Simulation summary

ZrO2 (space group P4_2/nmc); revPBE+D3; volume: 11.3 Å³ per atom [lab value: volume = 11.13 Å³/atom (diffraction)]